DFT (PBEsol) gives BaCaCuZn4Ge3 (space group No. 115) a volume of 19 Å³ per atom.
PET-OMat-S (machine-learned potential) gives Ag2CdSiS2Se2 (space group C2) a volume of 25 Å³ per atom.
CHGNet 0.3.0 (machine-learned potential) gives Zn2OS (space group No. 59) a volume of 14 Å³ per atom.
DFT (PBEsol) gives Sn3Se4 (space group No. 12) (under 4.5 GPa) a volume of 25 Å³ per atom.
r²SCAN+rVV10 gives TaCr2Co5 (space group No. 65) a volume of 11 Å³ per atom.
PET-OMat-S (machine-learned potential) predicts that Ba2AuCuAs2 (space group No. 187) (under 8 GPa) has a volume of 24 Å³ per atom.
rVV10 predicts that carbon diselenide (space group No. 62) has a volume of 28 Å³ per atom.
HSE06 hybrid DFT predicts that Ba2CuAgSb2 (space group No. 187) (-1% axial strain in the [11-20] direction) has a volume of 31 Å³ per atom.
MS2 gives ZnSnS (space group No. 156) a volume of 20 Å³ per atom.
r2SCAN meta-GGA gives Pb2Sn2AsSb3 (space group No. 12) a volume of 29 Å³ per atom.
r2SCAN meta-GGA gives Na2BeGeP2 (space group P3m1) a volume of 20 Å³ per atom.
r2SCAN meta-GGA gives Ca8Ni3Pt (space group No. 6) a volume of 29 Å³ per atom.
Stillinger-Weber (force field) gives Zn2Cd3Se3Te2 (space group No. 160) a volume of 28 Å³ per atom.
DFT (PBEsol) gives ZrSeTe (space group No. 24) a volume of 34 Å³ per atom.
DFT (PBEsol) predicts that IrCo2Pt2 (space group P4/n) has a volume of 13 Å³ per atom.
TPSS predicts that Mg2PtAl (space group No. 194) has a volume of 18 Å³ per atom.
DFT-LDA predicts that UPtSb (space group No. 194) (remark: doubtful: this method may have relaxed the cell to another structure than the given one) has a volume of 19 Å³ per atom.
PET-OMat-S+D3(BJ) (machine-learned potential) gives C10H12P2 (space group No. 2) (remark: doubtful: it relaxed to a cell whose proportions differ from the given one's by over 8%) a volume of 10 Å³ per atom.
MS0 gives Ti3Nb3Pt2 (space group R32) a volume of 16 Å³ per atom.
DFT (PBEsol) predicts that PtMn (space group No. 123) (+1.5% axial strain in the [100] direction) has a volume of 14 Å³ per atom. Experiment gives unstrained PtMn (P4/mmm) a volume of 13.79 Å³/atom (diffraction).
DFT (PBEsol) predicts that BaGdS2 (space group No. 166) ((0001)-plane biaxial strain: -2.4%) has a volume of 25 Å³ per atom.
SevenNet-l3i5 (machine-learned potential) gives Mn3PtPdNi7 (space group No. 47) a volume of 12 Å³ per atom.
r2SCAN meta-GGA predicts that LiBi (space group No. 221) has a volume of 23 Å³ per atom.
rVV10 gives C12H20CoN2O12 (space group No. 12) a volume of 9 Å³ per atom. When it is measured, the volume is 9.18 Å³/atom (293 K, diffraction).
PBEsol+SOC gives Ta3Pt (space group Cmmm) (at 8 GPa) a volume of 16 Å³ per atom.
DFT (PBEsol) gives RhNiCu2Al4 (space group Imma) a volume of 13 Å³ per atom.
DFT (PBEsol) predicts that PtNi2Ga (space group No. 119) has a volume of 12 Å³ per atom.
vdW-DF2 gives Cd4ZnSeTe4 (space group No. 119) a volume of 36 Å³ per atom.
r2SCAN meta-GGA predicts that CuMnO2 (space group No. 2) ((001)-plane biaxial strain: -1%) has a volume of 11 Å³ per atom. When unstrained CuMnO2 (C2/m) is measured, the volume is 11.38 Å³/atom (diffraction).
r2SCAN meta-GGA gives YRh2B2C (space group No. 139) a volume of 12 Å³ per atom.
r2SCAN meta-GGA gives TaW3Cu2 (space group No. 65) (+3% axial strain in the [010] direction) a volume of 15 Å³ per atom.
DFT (PBEsol) predicts that MnRuCo3Ni3 (space group Amm2) has a volume of 11 Å³ per atom.